crystal & symmetry & case & theory & remark & volume per atom [Å³ per atom] & experiment \\
\hline
C₁₈H₁₀Cl₂N₂O₄ & P2₁/c & at 4.5 gigapascals & r²SCAN+rVV10 & - & 8.5 & C18H10Cl2N2O4 (P21/c) at ambient pressure: volume 10.73 Å³/atom (300 K, diffraction) \\
NiPd₂Si₄ & C2/m & - & DFT-r2SCAN & - & 14.8 & - \\
CoRh₃ & Pm3̄m & under uniaxial strain of +1.5% in the [110] direction & DFT-r2SCAN & doubtful & 13.4 & - \\
GaCdNi₄Ti₂ & P4/mmm & - & DFT-HSE06 & - & 13.2 & - \\